Calculated properties

tetragonal Al2 As1 Sb1 (P4/mmm, no. 123) (at a pressure of 2 GPa) was studied in PBEsol (remark: without LO-TO splitting), where its ω_max(Γ) equals 292 1/cm.
Within HSE06@PBE, monoclinic Ge1 N4 Si2 (P2₁/m, no. 11) (-2% (001) biaxial strain) is found to have a theoretical bandgap of 5.16 eV.
TlGaBi2 (P4/mmm) (-0.8% uniaxial strain along [100]) was studied in LAK, where its V/N equals 33.2 Å3/atom.
zinc-blende SiGe (-0.75% (001) biaxial strain) was studied in HSE06, where its theoretical bandgap equals 1.10 eV. In experiments on Si0.5Ge0.5 (alloy, amorphous), the optical gap is 1.45 eV (film, hydrogenated a-Si,Ge:H, about 50 at.% Ge, glow discharge, Tauc plot).
Within LDA, orthorhombic Ga1 N2 Y1 (Pmc2₁, no. 26) is found to have a hole effective mass (harmonic mean over directions) of 0.969 m_e.
Within SevenNet-l3i5 (machine-learned potential), Cs4TlNbBr12 (R-3m) is found to have a lowest q = 0 optical phonon frequency ν_opt (minus sign if imaginary) of 16.76 1/cm.
trigonal Al1 As3 Ga1 In1 (P3m1, no. 156) was studied in PET-MAD-S 1.6 (machine-learned potential), where its V/N equals 24.7 Å3/atom.
Within PBE+D3, monoclinic barium pernitride (C2/c, no. 15) (-3.6% uniaxial strain parallel to [100]) is found to have a near-Fermi-level density of states (DOS, window half-width ≈ 0.2 eV) of 0.486 states/eV per atom.
Li8WO6 (R-3) was studied in SevenNet-0 (machine-learned potential), where its V/N equals 9.0 Å3/atom.
Within vdW-DF-cx, monoclinic Ge1 N8 Si5 (Pm, no. 6) (-3.6% (001) biaxial strain) is found to have a conduction-band effective mass of 0.76 m_e.
rock-salt germanium carbide was studied in PET-OMat-S (machine-learned potential), where its V/N equals 10.5 Å3/atom.
Within PBE, tetragonal Ce1 Cu2 Ge2 (I4/mmm, no. 139) (+2.25% (001) biaxial strain) is found to have a cell parameter a of 4.258 Å, a cell length c of 9.980 Å, a calculated density of 7.570 g cm⁻³, an average nearest-neighbor distance of 2.626 Å, a minimum distance from Ce to its nearest neighbors of 3.259 Å and a longest center-to-vertex distance in the Ce coordination polyhedron of 3.280 Å. Measurements on unstrained Ce1 Cu2 Ge2 (CeAl2Ga2 type, I4/mmm) find a = 4.172, c = 10.212 Å.
Within RPBE, an atomically thin sheet of Hf4 S5 Se3 (both in-plane lattice constants changed by +1.2%) is found to have an EA of 4.97 eV.
trigonal Ga1 Ge2 Sb1 Te5 (P3m1, no. 156) (at a pressure of 4 GPa) was studied in rev-vdW-DF2, where its cell parameter a equals 4.100 Å, its cell length c equals 16.19 Å, its calculated density equals 6.866 g cm⁻³, its average nearest-neighbor distance equals 2.877 Å, its minimum distance from Ge to its nearest neighbors equals 2.886 Å and its longest center-to-vertex distance in the Ge coordination polyhedron equals 2.924 Å.
Within PBE, monoclinic Ge1 Si3 (P2₁/m, no. 11) (at a pressure of 3 GPa) is found to have a longest center-to-vertex distance in the Ge coordination polyhedron of 2.415 Å and a dilatation ΔV/V of -3.339 %.
Within HSE06, cubic perovskite magnesium titanate is found to have a theoretical bandgap of 3.11 eV. Measurements on MgTiO3 (geikielite, R-3) find a band gap of 3.7 eV.
AlB2N3 (Cmc21) (at 16 GPa) was studied in optB88-vdW (remark: doubtful), where its hole effective mass (harmonic mean over directions) equals 1.223 m_e.
Within PBEsol, orthorhombic Cd2 S2 Sn1 Te1 (Imm2, no. 44) (lattice fixed to that of Pb₂SnS₂Te) is found to have an average nearest-neighbor distance of 2.750 Å and an average Cd-site bond length (6 nearest neighbors) of 3.041 Å.
rock-salt lead telluride was studied in PBE, where its V/N equals 35.4 Å3/atom. Experiment gives PbTe (Fm-3m) a volume of 33.61 Å³/atom (298 K, diffraction).
Within PBE+U, rhombohedral perovskite lanthanum chromite is found to have a net spin moment of 0.00 Bohr magnetons per atom.
cubic Al1 Ga3 P4 (P4̄3m, no. 215) (+2.4% (001) biaxial strain) was studied in r2SCAN, where its hole effective mass (harmonic mean over directions) equals 0.250 m_e, its strain energy per atom equals 10.27 meV per atom and its avg. in-plane stress (+ = tension) equals 3.262 GPa.
trigonal Al1 As2 In2 Sb1 (P3m1, no. 156) was studied in LDA, where its lowest q = 0 optical phonon frequency ν_opt (minus sign if imaginary) equals 34.55 1/cm.
Within PET-MAD-S 1.6 (machine-learned potential), WMoTe4 (P-6m2) (remark: doubtful: it includes the strain energy of another functional's geometry) is found to have a heat of formation of -0.19 eV atom⁻¹.
rhombohedral Co2 Mn1 Pd2 (R3m, no. 160) (+1.2% (0001) biaxial strain) was studied in PBEsol, where its spin polarization around the Fermi energy equals -35.61 % and its avg. in-plane stress (+ = tension) equals 3.817 GPa.